[PBEsol] BeS2Zn (R3m, no. 160), +1.5% axial strain in the [0001] direction: volume = 16.8 Å³ per atom
[PET-OMat-S (machine-learned potential)] HfN3Zr2 (P-3m1, no. 164): volume = 12.0 Å³ per atom
[PBEsol] In2N4ScY (R-3m, no. 166): volume = 12.6 Å³ per atom
[MACE-MPA-0 (machine-learned potential)] CaGaHSi (P3m1, no. 156), +1.5% biaxial strain parallel to (0001): volume = 17.2 Å³ per atom [experimental value: unstrained CaGaHSi (P3m1): volume = 17.26 Å³/atom (diffraction)]
[PBEsol] KS4Tc (I4_1/a, no. 88): volume = 27.3 Å³ per atom
[PBEsol] Mg3NF3 (Pm-3m), -1.2% biaxial strain in the (111) plane: volume = 10.5 Å³ per atom [experimental value: unstrained Mg3NF3 (Pm-3m): volume = 10.71 Å³/atom (diffraction)]
[PBEsol] NbTa2VC4 (P4/mmm): volume = 10.5 Å³ per atom
[r2SCAN] B2 AlRu (Pm-3m, no. 221), +2.4% biaxial strain parallel to (001): volume = 13.6 Å³ per atom [experimental value: unstrained AlRu (Pm-3m): volume = 13.39 Å³/atom (diffraction)]
[PBEsol] YGa2 (P6/mmm): volume = 20.2 Å³ per atom [experimental value: volume = 21.05 Å³/atom (diffraction)]
[PET-OMAD-S (machine-learned potential)] CaCd2As2 (P-3m1): volume = 23.5 Å³ per atom [experimental value: volume = 23.99 Å³/atom (diffraction)]
[WC] Ga3Pt2 (P-3m1, no. 164): volume = 16.4 Å³ per atom [experimental value: volume = 15.95 Å³/atom (diffraction)]
[PBE] ClH3Li4 (Pm-3m, no. 221): volume = 11.5 Å³ per atom
[LDA] NaSbF6 (Fm-3m), +3% uniaxial strain along [111]: volume = 17.4 Å³ per atom [experimental value: unstrained NaSbF6 (Fm-3m): volume = 17.13 Å³/atom (diffraction)]
[GFN1-xTB (tight binding)] wurtzite BP: volume = 12.0 Å³ per atom [experimental value: BP (F-43m): volume = 11.68 Å³/atom (diffraction)]
[PBEsol] Ag3AuMg4 (Im-3m, no. 229): volume = 17.5 Å³ per atom
[PET-OMAD-S (machine-learned potential)] wurtzite AlN (P6_3mc, no. 186), at a pressure of 5 GPa: volume = 10.2 Å³ per atom [experimental value: AlN (P63mc) at ambient pressure: volume = 10.43 Å³/atom (diffraction)]
[AM05] diamond cubic Sn, at a pressure of 6 GPa: volume = 31.4 Å³ per atom [experimental value: Sn (Fd-3m) at ambient pressure: volume = 34.19 Å³/atom (diffraction)]
[r2SCAN] C2HfSi (R3m, no. 160), -2% axial strain in the [0001] direction: volume = 13.0 Å³ per atom
[LAK] delafossite CuInO2 (R-3m, no. 166): volume = 14.2 Å³ per atom [experimental value: volume = 13.60 Å³/atom (diffraction)]
[MACE-MPA-0 (machine-learned potential)] rock-salt ScSb (Fm-3m), +0.5% biaxial strain in the (110) plane: volume = 25.7 Å³ per atom [experimental value: unstrained ScSb (Fm-3m): volume = 25.05 Å³/atom (diffraction)]
[r2SCAN] rock-salt SbSn (Fm-3m, no. 225): volume = 28.8 Å³ per atom [experimental value: volume = 28.79 Å³/atom (diffraction)]
[MEAM (force field)] hcp Mg (P63/mmc), +3% biaxial strain in the (0001) plane: volume = 24.1 Å³ per atom [experimental value: unstrained Mg (P63/mmc): volume = 23.79 Å³/atom (diffraction)]
[LDA] TiNbCN (R3m): volume = 10.0 Å³ per atom
[PBEsol] ZrTiN2 (P4/mmm), 1 + 1 superlattice: volume = 10.7 Å³ per atom